Simulation summary

Experiment gives CdVO3 (Pnma) a net moment of 0.2 μB/atom (roughly, at 2 K, by SQUID magnetometry, on a polycrystal).
Q: What does vdW-DF give for CdVO3 (space group Cmcm)?
A: The net magnetization is 0.2 μ_B/atom.

Q: What does PBE give for WRuIr2O8 (space group Cmmm) (-3% biaxial strain in the (100) plane, other dimensions held)?
A: The ⟨d_NN⟩ is 1.931 angstrom, the shortest Ir–neighbor distance in the first coordination shell is 1.944 angstrom and the maximum first-shell Ir–neighbour separation r_max is 2.003 angstrom.

Q: What does SCAN give for InVP2Br2 (space group P-6m2) (-1% biaxial strain in the (0001) plane)?
A: The D(E) averaged from about 0.2 eV below to about 0.2 eV above E_F is 0.531 states/eV per atom.

Task: estimate the PBEsol result for In2GaAlO6 (space group Cm).
Answer: mean atomic volume 12 A^3/atom

Task: estimate the SevenNet-l3i5 (machine-learned potential) result for Hf2NbVN4 (space group C2/m).
Answer: E_form -1.4 eV/atom

Q: What does r2SCAN give for ordered Ba0.5Sr0.5Ge3 (space group Fm-3m) (remark: doubtful)?
A: The D(E) averaged from about 0.2 eV below to about 0.2 eV above E_F is 0.337 states/eV per atom.

Q: What does PBE give for ordered Ge0.2Si0.8C (space group Cm) (+3% uniaxial strain along [010], other dimensions held)?
A: The strain energy E_s is 13.40 meV per atom and the uniaxial tensile stress (negative in compression) is 13.02 GPa.

Q: What does PBE give for TaMo2Co8Ni (space group Pmm2)?
A: The mean atomic volume is 12 A^3/atom.

In experiments on unstrained CuI (F-43m), the electron mass is 0.3 m_e (quoted handbook value).
Q: What does r²SCAN+D3(BJ) give for cuprous iodide (space group P3m1) (+2% biaxial strain in the (0001) plane)?
A: The effective mass of electrons is 0.23 m0.

Q: What does r2SCAN give for TiMo4Cr3N8 (space group P3m1)?
A: The calculated E_g is 0.0 eV.

Q: What does PBEsol give for InNbO4 (space group P-4m2)?
A: The E_form is -2.3 eV/atom.

Q: What does r2SCAN give for Ge2Sb2S5 (space group Cm)?
A: The mean first-shell distance ⟨R⟩ for the S site is 2.796 angstrom.

Q: What does PBEsol give for Ti12Cd2TlSn (space group P-6m2) (on the lattice of Ti12In2TlSn)?
A: The D(E) averaged from about 0.4 eV below to about 0.4 eV above E_F is 1.264 states/eV per atom.

Task: estimate the PW91 result for aluminium antimonide (space group Pm-3m) (remark: doubtful).
Answer: average Fermi velocity 13.31 10⁵ m/s

Task: estimate the GFN1-xTB (tight binding) result for ordered Ge0.3Si0.7 (space group Imm2) (+1.6% biaxial strain in the (001) plane, other dimensions held) (remark: doubtful: the gap is so narrow that the bands may be inverted).
Answer: harmonic average of the effective mass of holes over crystal directions 0.220 m0

Q: What does PBE give for PtNiGeSi (space group P21/m) (+1% uniaxial strain along [100])?
A: The maximum first-shell Ge–neighbour separation r_max is 2.636 angstrom and the average Poisson strain is -0.392 %.

Q: What does GLLB-SC give for a 2D form of lead monoxide (on the lattice of SnO) (remark: doubtful)?
A: The harmonic average of the effective mass of holes over crystal directions is 2.960 m0.

Task: estimate the PBE result for SnCdSSe (space group R3m).
Answer: mean atomic volume 24 A^3/atom

Task: estimate the SevenNet-0 (machine-learned potential) result for Fe2Co3Cu3 (space group P4mm) (+2.4% biaxial strain in the (001) plane).
Answer: strain energy E_s 4.531 meV per atom and mean in-plane stress σ_∥ (positive = tensile) 2.460 GPa

Q: What does r2SCAN give for BaPtSi (space group P2_13) (remark: doubtful: it includes the strain energy of another functional's geometry)?
A: The E_form is -1.1 eV/atom.

Q: What does r2SCAN give for ordered Si0.5Sn0.5 (space group Cm)?
A: The ⟨d_NN⟩ (Sn site, 4-fold coordination) is 2.694 angstrom.

Measurements on BaMnO3 (P63cm) find an ordered moment of 1.31 μB (for Mn, at 1.7 K, by neutron diffraction, on a powder).
Q: What does PBE give for BaMnO3 (space group P63cm) (-0.5% uniaxial strain along [0001])?
A: The largest atomic spin magnetic moment is 2.652 μ_B.

Task: estimate the SevenNet-0 (machine-learned potential) result for Cs2AgFeCl6 (space group P4/mmm).
Answer: mean atomic volume 28 A^3/atom

Task: estimate the PBEsol result for cubic argentous oxide (remark: doubtful).
Answer: C11 87.70 GPa, C12 87.52 GPa and C44 -3.47 GPa

Task: estimate the SevenNet-0 (machine-learned potential) result for Ti4CrFe2Ir (space group R3m).
Answer: incompressibility 209 GPa

Q: What does PBEsol give for ordered CdSe0.5Te0.5 (space group P3m1) (-1.6% biaxial strain in the (0001) plane)?
A: The out-of-plane strain normal to (0001) is 1.357 %.

Task: estimate the PET-OMat-S (machine-learned potential) result for CsCl-type caesium bromide (space group Pm-3m).
Answer: mean atomic volume 42 A^3/atom

Task: estimate the PBE result for YPdTlO4 (space group I4mm) (on the lattice of YPdInO4) (remark: doubtful).
Answer: D(E) averaged from about 0.2 eV below to about 0.2 eV above E_F 0.077 states/eV per atom

Experiment gives CuTe (Pmmn) a = 3.154, b = 4.093, c = 6.962 Å (vulcanite, orthorhombic Pmmn, on the paper's own axes) and a density of 7.09 g/cm³ (orthorhombic, 298 K).
Q: What does r²SCAN+D3(BJ) give for vulcanite CuTe (space group Pmmn)?
A: The a is 3.194 angstrom, the b-axis lattice constant is 3.977 angstrom, the cell length c is 7.040 angstrom, the theoretical density is 7.099 g/cm3, the ⟨d_NN⟩ is 2.584 angstrom and the shortest interatomic distance involving Cu is 2.584 angstrom.

Task: estimate the PBE result for Co9Pt2Pd (space group P4/mmm).
Answer: net magnetization 1.4 μ_B/atom

Q: What does PBEsol give for ZnTlGaO4 (space group R3m) (+2% uniaxial strain along [11-20]) (remark: doubtful: the gap is so narrow that the bands may be inverted)?
A: The harmonic average of the effective mass of holes over crystal directions is 1.918 m0.

Task: estimate the PBE result for ordered Ge0.75Sn0.25 (space group R3m) (-3% uniaxial strain along [11-20]).
Answer: mean atomic volume 27 A^3/atom